## Sc3SnB (Pm-3m)
DFT-r2SCAN results
average volume per atom: 20 Å³/atom
observed: volume 19.10 Å³/atom (diffraction)

## Pd6PtAg2 (C2/m, monoclinic)
DFT-r2SCAN results
average volume per atom: 15 Å³/atom

## Ni3AuP8 (R-3, rhombohedral)
DFT-r2SCAN results
average volume per atom: 14 Å³/atom

## Ni2PtGa (P4/mmm, tetragonal)
DFT-r2SCAN results
average volume per atom: 12 Å³/atom

## Sc2HfCu3 (Cmmm, orthorhombic)
DFT-r2SCAN results
average volume per atom: 17 Å³/atom

## Na4MgIn3 (P-4m2, tetragonal)
DFT-r2SCAN results
average volume per atom: 25 Å³/atom

## C30H24CoN4O8 (P-1, triclinic)
r2SCAN+rVV10 results
average volume per atom: 9 Å³/atom

## Ba2CuNpS5 (Cmc21, orthorhombic)
r2SCAN+rVV10 results
average volume per atom: 25 Å³/atom

## KHgCdF6 (P312, trigonal)
DFT-r2SCAN results
average volume per atom: 18 Å³/atom

## Cu4Zn3 (I4/mmm)
DFT-r2SCAN results
average volume per atom: 12 Å³/atom

## Ni10Ga3Al3 (Pm, monoclinic)
DFT-r2SCAN results
average volume per atom: 11 Å³/atom

## TlCdMoF6 (P-31c)
r2SCAN+U results
average volume per atom: 19 Å³/atom

## PbMoP2O8 (C2/c)
r2SCAN+U results
average volume per atom: 14 Å³/atom
observed: volume 13.36 Å³/atom (diffraction)

## GeTe2 (C2/c, monoclinic)
r2SCAN+rVV10 results
average volume per atom: 35 Å³/atom

## AcVO3 (Imma, orthorhombic)
r2SCAN+U results
average volume per atom: 13 Å³/atom

## Hf5Sn3S (P63/mcm)
DFT-r2SCAN results
average volume per atom: 20 Å³/atom